Calculated properties

Mn5GeTe3 in P4/nmm
functional: r2SCAN+rVV10
largest atom-resolved magnetic moment: 4.15 μB
magnetisation μ_0M: 0.00 T
energetic preference for ferromagnetism over the lowest-lying alternative ordering: -350 meV per magnetic atom

HfO4Th in P-4m2
functional: HSE06 hybrid DFT
total magnetic moment per atom: 0.00 μ_B/atom

CsF3Mo in P4/mmm
functional: r2SCAN+U
total magnetic moment per atom: 0.00 μ_B/atom

Cs2CuF4 in Cmce
functional: r2SCAN+rVV10
formation energy: -2.60 eV/atom

ZrTiO4 in I41/a
functional: HSE06 hybrid DFT
computed smallest direct gap: 5.02 eV
lab value: ZrTiO4 (alloy, Pbcn): band gap = 3.65 eV (diffuse reflectance at room temperature)

Cu2MgTe2 in P-3m1
functional: r2SCAN meta-GGA
formation energy: -0.36 eV/atom

BrO4SbY4 in Cmmm
functional: r2SCAN+rVV10
formation energy: -3.22 eV/atom

KAuCO3 in Pmma
functional: HSE06+D3
atomic volume: 14.8 Å³/atom

MnFeVO5 in C2/c
functional: r2SCAN+U
calculated density: 4.03 g/cm³
E_compound − E_competing phases: 51 meV atom⁻¹

LaZn3 in Cmcm
functional: DFT (PBE)
bulk modulus K: 58 GPa

KPSn in P63mc
functional: r2SCAN+rVV10
total magnetic moment per atom: 0.00 μ_B/atom

As2CsFeNa2 in C2/m
functional: r2SCAN meta-GGA
largest atom-resolved magnetic moment: 3.32 μB
magnetisation μ_0M: 0.00 T
energetic preference for ferromagnetism over the lowest-lying alternative ordering: -347 meV per magnetic atom